Calculations on TeO3 (R-3c) (-0.8% uniaxial strain along [0001]) with GW (G₀W₀@HSE06) yield a calculated VBM–CBM gap of 3.97 eV. Measurements on unstrained TeO3 (VF3-type rhombohedral (phase I, beta-TeO3), R-3c) find a band gap of 3.25 eV (powder).

With PBEsol+DMFT, we obtain for Hf2TiTe6 (P-3m1, no. 164) a calculated VBM–CBM gap of 0.00 eV.

With HSE12s, we obtain for MgBeGe2As4 (I-4, no. 82) (fixed MgBeSn2As4 cell) a calculated VBM–CBM gap of 0.99 eV.

Calculations on HfNbCSn (P6_3mc, no. 186) with HISS yield a calculated VBM–CBM gap of 0.00 eV.

With PBEsol, we obtain for NiAgPb4 (P4/mmm, no. 123) a calculated VBM–CBM gap of 0.00 eV.

Calculations on SrCuYSe3 (P2_1/m, no. 11) (fixed SrCuBiSe3 cell) with PBEsol yield a calculated VBM–CBM gap of 0.61 eV.

Calculations on CaCo2SiPb (I4mm, no. 107) with HSE06 yield a calculated VBM–CBM gap of 0.00 eV.

With HSE06, we obtain for KNaTiF6 (P312, no. 149) a calculated VBM–CBM gap of 7.39 eV.

Calculations on Sc2InAlN4 (Pm) with r²SCAN yield a calculated VBM–CBM gap of 2.27 eV.

Calculations on ordered In0.8Ga0.2P (I-4, no. 82) (under uniaxial strain of -3% in the [100] direction) with N12-SX yield a calculated VBM–CBM gap of 1.72 eV. As measured, unstrained In0.8Ga0.2P (alloy, F-43m) has a band gap of 1.54 eV (single crystal, 300 K, direct, absorption).

With WC, we obtain for ordered Mg0.5Hg0.5SiAs2 (I-4, no. 82) (fixed MgHgSi2P4 cell) a calculated VBM–CBM gap of 1.35 eV.

With r²SCAN, we obtain for ordered Cd0.8Mg0.2S0.8Se0.2 (R3m, no. 160) a calculated VBM–CBM gap of 1.36 eV.